Simulation summary

We ran rVV10 on SeF₄ (P2₁) (remark: doubtful) and found that its average volume per atom is 15.8 Å3/atom. We ran MACE-MPA-0 (machine-learned potential) on MgCd₂Hg₂Se₅ (I4̄m2) (uniaxial strain ∥ [110]: -1.2%) and found that its average volume per atom is 29.9 Å3/atom. We ran HSE06 on TiTaMoRu3 (P3m1) and found that its average volume per atom is 14.8 Å3/atom. We ran MS2 on LaSc₃N₄ (P6̄m2) and found that its average volume per atom is 15.7 Å3/atom. We ran HSE06 on C₃Si₅ (R3m) and found that its average volume per atom is 12.0 Å3/atom. When Rb₂CdO₂ (Ibam) is calculated with r²SCAN+D3(BJ), the average volume per atom is 20.9 Å3/atom. We ran r2SCAN on EuIr3B2 (P6/mmm) and found that its average volume per atom is 13.6 Å3/atom. When RbLi₂AsBr₆ (R3̄) is calculated with PBEsol, the average volume per atom is 31.5 Å3/atom. Measurements on SrCO3 (Pnma) find a volume of 12.95 Å³/atom (diffraction). We ran HSE06 on SrCO₃ (R3m) and found that its average volume per atom is 13.1 Å3/atom. When Ta₅W (P3̄m1) (pressure: 8 GPa) is calculated with EAM (force field), the average volume per atom is 17.0 Å3/atom. We ran TM on Ti₄RuPtSi₄ (C2/m) and found that its average volume per atom is 14.7 Å3/atom. We ran LDA on Nb₃Ge₅As (C2) and found that its average volume per atom is 15.8 Å3/atom. When Sn₄Si₃C (P3m1) is calculated with PBEsol, the average volume per atom is 24.1 Å3/atom. When ordered Hf₁.₇₅Zr₀.₂₅O (Cm) is calculated with PBEsol, the average volume per atom is 15.0 Å3/atom. When In₆PSb₅ (C222) is calculated with PBEsol, the average volume per atom is 32.9 Å3/atom. Experiment gives unstrained TiCu2Al (Fm-3m) a volume of 13.66 Å³/atom (diffraction). We ran PET-OMAD-S (machine-learned potential) on TiCu₂Al (Fm3̄m) (-1% isotropic strain within the (110) plane) and found that its average volume per atom is 13.0 Å3/atom. When KAuSeS (Pmc2₁) is calculated with PBEsol, the average volume per atom is 25.6 Å3/atom. We ran vdW-DF-cx on NaN₃ (I4/mcm) and found that its average volume per atom is 12.8 Å3/atom. We ran HSE06 on In₂Al₂PAs₃ (P4̄m2) (+2% isotropic strain within the (110) plane) and found that its average volume per atom is 25.4 Å3/atom. We ran SevenNet-l3i5 (machine-learned potential) on YLuAl₂O₆ (R3̄) and found that its average volume per atom is 12.7 Å3/atom. When MgZn₂O₃ (I4/mmm) (pressure: 3 GPa) is calculated with PBEsol, the average volume per atom is 9.5 Å3/atom. We ran PBEsol on BaCaIr2Ge6 (Amm2) and found that its average volume per atom is 20.0 Å3/atom. We ran PBEsol on Sc2AlGaW2O12 (P-3) and found that its average volume per atom is 10.6 Å3/atom. Experiment gives GeS2 (I-42d) a volume of 22.88 Å³/atom (diffraction). We ran mBEEF on GeS2 (P41212) and found that its average volume per atom is 25.1 Å3/atom. When RbCs2TeF (P4/mmm) is calculated with r2SCAN, the average volume per atom is 38.1 Å3/atom. When Sc₂BiO₂ (I4/mmm) is calculated with r2SCAN, the average volume per atom is 17.1 Å3/atom. We ran HISS on TiRu2RhAl2 (P2/m) and found that its average volume per atom is 13.4 Å3/atom. When La₂SnPbO₂ (P4mm) is calculated with r²SCAN+rVV10, the average volume per atom is 23.5 Å3/atom. When ScGaAlN₃ (P3m1) is calculated with TM, the average volume per atom is 9.7 Å3/atom. We ran HSE06 on LaSbO4 (I41/a) and found that its average volume per atom is 14.3 Å3/atom. When Ag₃Au₂Sn (C2) is calculated with PBEsol, the average volume per atom is 17.6 Å3/atom. We ran PBEsol on SrS3 (Aea2) and found that its average volume per atom is 23.9 Å3/atom.